Calculated properties

| compound | space group | case | functional | remark | result | experimental value |
|---|---|---|---|---|---|---|
| NbOBrI | - | atomically thin sheet, -0.75% in-plane biaxial strain | DFT (PBEsol) | - | average nearest-neighbor distance ⟨dNN⟩ 2.311 Å; z_max − z_min of the atomic positions 4.189 Å; min. I–1NN distance 2.856 Å; largest I–ligand distance in the first coordination shell 2.856 Å | - |
| Zn₂HfSiO₆ | #146 | - | DFT (PBE) | - | electron band mass 0.36 m_e | - |
| rock-salt CsBr | Fm-3m | - | DFT (PBEsol) | - | formation enthalpy -1.90 eV/atom | CsBr (Pm-3m): formation enthalpy -395 kJ/mol (298 K) |
| SnBiSbSe4 | R3m | - | DFT-LDA | without LO-TO splitting | maximum zone-center phonon frequency (no LO-TO splitting) 194 cm^-1 | - |
| BeCu3O4 | Cm | - | MACE-MPA-0 (machine-learned potential) | - | formation enthalpy -1.07 eV/atom | - |
| barium strontium titanium oxide (BaSrTi₂O₆) | #38 | +1.5% axial strain in the [001] direction | PET-MAD-S 1.6 (machine-learned potential) | - | atomic volume 12.5 Å^3/atom | - |
| MnZnCl₂Br₂ | #12 | same cell size and shape as MnNiCl₂Br₂ | r²SCAN0 | - | net magnetization 0.83 μB per atom | - |
| indium gallium arsenide (InGa₂As₃) | #119 | +0.8% equibiaxial strain in (001) | GFN1-xTB (tight binding) | - | lowest optical phonon frequency at Γ (imaginary shown as negative) 36.41 cm^-1 | - |
| ordered PbS₀.₅Se₀.₅ | #166 | biaxially strained by +4.5% in the (0001) plane, cell otherwise fixed | hybrid DFT (HSE06) | - | calculated minimum direct band gap 1.011 eV | unstrained PbS0.5Se0.5 (alloy, Fm-3m): band gap 0.33 eV (300 K) |
| vacancy-ordered double perovskite Cs₂PtCl₆ | - | - | DFT (PBEsol) | without LO-TO splitting | maximum zone-center phonon frequency (no LO-TO splitting) 334 cm^-1 | highest zone-centre phonon 335 cm⁻¹ (powder, Raman) |
| HfSSe | #156 | -1.5% equibiaxial strain in (0001) | PBE+D3(BJ) | without LO-TO splitting | maximum zone-center phonon frequency (no LO-TO splitting) 314 cm^-1 | - |
| Sc4InN5 | R-3m | - | PET-OMAD-S (machine-learned potential) | - | bulk modulus K 197 GPa | - |
| Cd₂MgSeTe₂ | #156 | +2% equibiaxial strain in (0001) | PBE0@PBE | - | calculated bandgap 1.85 eV | - |
| molybdenum sulfide (MoS₂) | - | atomically thin sheet, +1.5% uniaxial strain along the shortest lattice vector | PW91 | - | strain energy 2.433 meV/atom; in-plane uniaxial stress (+ tensile, − compressive) 1.714 N/m | - |
| Au-Zn compound Au₅Zn | #155 | - | DFT (PBEsol) | - | density of electronic states g(E) within roughly 0.2 eV on either side of the Fermi level 0.284 states/eV per atom | - |
| ordered Hf₀.₅Zr₀.₅O₂ | #11 | -1.6% equibiaxial strain in (001) | DFT (PBEsol) | - | a-axis length 5.071 Å; b-axis lattice constant 3.513 Å; unit-cell edge length c 7.229 Å; D_calc 8.605 g/cc; average nearest-neighbor distance ⟨dNN⟩ 2.065 Å; min. Zr–1NN distance 2.065 Å | - |
| CuZnAsF | #156 | at p = 6 GPa | DFT (PBE) | - | atomic volume 16.3 Å^3/atom | - |
| Heusler MnCo₂Ge | - | same cell size and shape as MnCo₂Si | PET-OMat-S (machine-learned potential) | - | bulk modulus K 251 GPa | - |
| 1T-SnSe₂ | - | -1.5% axial strain in the [1-100] direction | GLLB-SC | - | calculated minimum direct band gap 1.489 eV | unstrained SnSe2 (CdI2 type, P-3m1): smallest direct gap 1.97 eV (single crystal, 77 K, allowed direct transitions, optical absorption edge) |
| ordered ZnS₀.₅Se₀.₅ | #31 | -0.8% equibiaxial strain in (010) | DFT (r2SCAN) | - | atomic volume 20.9 Å^3/atom | - |
| TiMoN2 | P-3m1 | - | PET-OMat-S (machine-learned potential) | - | isotropic shear modulus μ (Hill approximation) 181.4 GPa; isotropic Young's modulus in the Voigt–Reuss–Hill (VRH) scheme 453.9 GPa; maximum zone-centre phonon frequency ω_max of the modelled cell 604.3 cm^-1; ΔE relative to the P63/mmc configuration 10.29 meV/atom; νH 0.251; speed of sound (longitudinal, polycrystalline) 8.720 km s⁻¹ | - |
| cubic perovskite BaTiO₃ | - | applied [110]–[001] shear of +0.75% | DFT (PBEsol) | - | average nearest-neighbor distance ⟨dNN⟩ 2.154 Å; min. O–1NN distance 1.991 Å; largest O–ligand distance in the first coordination shell 1.991 Å | - |
| ordered HfS₁.₅Se₀.₅ | #156 | - | hybrid DFT (HSE06) | - | calculated minimum direct band gap 2.215 eV | - |
| cubic VFeSb | - | - | DFT (PBEsol) | - | formation enthalpy -0.16 eV/atom | - |